VPt3 [Pm-3m], +1% uniaxial strain along [111] | PET-OMat-S (machine-learned potential) | volume 15.1 Å³/atom; vs experiment: unstrained VPt3 (Pm-3m): volume 14.49 Å³/atom (diffraction)
ZnTe (zinc telluride) [F-43m, cubic] | r²SCAN+D3(BJ)-ATM | volume 28.2 Å³/atom; vs experiment: volume 28.22 Å³/atom (diffraction)
Ti2PdSi2 [Immm, orthorhombic] | DFT-PBEsol | volume 14.7 Å³/atom
chalcopyrite silver aluminum disulfide | PET-OMAD-S (machine-learned potential) | volume 20.7 Å³/atom; vs experiment: volume 20.80 Å³/atom (diffraction)
L10 PdCu [P4/mmm, tetragonal] | rMS-RPBEl | volume 13.2 Å³/atom; vs experiment: PdCu (Pm-3m): volume 13.34 Å³/atom (diffraction)
Y2ZnTiO6 [R-3, rhombohedral] | DFT-r2SCAN | volume 11.6 Å³/atom
Li2SrSnTe4 [I-42m, tetragonal] | MACE-MPA-0 (machine-learned potential) | volume 32.7 Å³/atom
orthorhombic lanthanum scandate | PET-OMAD-S+D3(BJ) (machine-learned potential) | volume 13.1 Å³/atom; vs experiment: volume 13.31 Å³/atom (diffraction)
MoN (molybdenum mononitride) [P63/mmc, hexagonal] | HISS | volume 9.7 Å³/atom; vs experiment: MoN (P63mc): volume 10.01 Å³/atom (diffraction)
CdMg2Zn2Se5 [R3m, rhombohedral] | SevenNet-l3i5 (machine-learned potential) | volume 26.2 Å³/atom
Cu2HgSnSTe3 [Cm, monoclinic] | DFT-r2SCAN | volume 27.8 Å³/atom
YGe2 [I4/mmm, tetragonal] | DFT-PBEsol | volume 22.2 Å³/atom